Computed values

Q: What does DFT-PBE give for cubic Laves phase Zn2Mg?
A: The density of states within about 0.4 eV of the Fermi level is 0.296 states/eV per atom.

Task: estimate the DFT-r2SCAN result for the (100) surface of Ca4Bi2O (I4/mmm) (4.7 Å film).
Answer: electron affinity 2.5 eV

Q: What does DFT-PBEsol give for the point defect In_Sb^× in AlInPSb (Pmm2) (vs. pure elements, 32 atoms/cell)?
A: The formation energy is 1.5 eV.

Q: What does PBE+D3 give for the (110) surface of thortveitite-type Cd2As2O7 (C2/m) (5.5 Å film) (remark: doubtful: the cell's symmetry or starting geometry may have kept it from a lower structure)?
A: The calculated smallest direct gap is 2.184 eV.

Q: What does DFT-r2SCAN give for the Cd2EuAs2 (0001) surface (P-3m1) (film 14.2 angstroms in thickness)?
A: The largest spin moment on one atom is 6.836 μB.

Task: estimate the r²SCAN+rVV10 result for the (110) surface of NiMg (Pm-3m) (8.5 Å film).
Answer: density of states within about 0.2 eV of the Fermi level 0.477 states/eV per atom

Task: estimate the r²SCAN+rVV10 result for a (010) thin film of SnBaS2 (ca. 12 Å thick, outermost barium exchanged for lead).
Answer: ionization potential 5.1 eV

Q: What does DFT-PBEsol give for the point defect V_As^× (next to 2 As, 2 Hf and 3 Zr) in ZrHfAs4 (Pmn2_1) (simulation box of 24 atoms)?
A: The mean outward shift of the defect site's first shell of neighbours is 0.011 Å and the largest shift of a host atom is 0.114 Å.

Task: estimate the vdW-DF-C09 result for a freestanding sheet of Ga2SeS (P-3m1) (number of layers: 4).
Answer: calculated band gap 1.5 eV

Task: estimate the DFT-r2SCAN result for α-SnCsI3.
Answer: volume 49 Å³/atom
Experimentally, SnCsI3 (Pnma) has a volume of 43.59 Å³/atom (300 K, diffraction).

Q: What does RPBE give for the TiGeSi (110) surface (F222) (film 8.5 angstroms in thickness)?
A: The density of states within about 0.2 eV of the Fermi level is 0.558 states/eV per atom.

Q: What does SevenNet-0 (machine-learned potential) give for Fe6Mn (C2/m)?
A: The bulk modulus is 128 GPa.

Q: What does DFT-PBEsol give for the MoSi2-type CuHf2 (110) surface (film 11.0 angstroms in thickness) (remark: doubtful: it includes the strain energy of another functional's geometry)?
A: The surface energy is 2.1 J/m2.

Task: estimate the DFT-PBEsol result for Si substituting for Ga (site 1 of 2) in In3Ga2AlP6 (P3m1) (1 in 6).
Answer: calculated gap between filled and empty levels 0.000 eV

Task: estimate the PET-MAD-S 1.6 (machine-learned potential) result for the γ-CuTi (100) surface (film 6.3 angstroms in thickness).
Answer: surface energy 2.3 J/m2

Q: What does HSE03 give for the point defect Cl_O (site 2 of 6) in TiSiO4 (P2) (on 1 of 24 sublattice sites)?
A: The calculated widest gap near the Fermi level is 3.759 eV, the calculated gap between filled and empty levels is 0.893 eV, the net spin moment of the cell is 1 μB and the largest spin moment on one atom is 0.295 μB.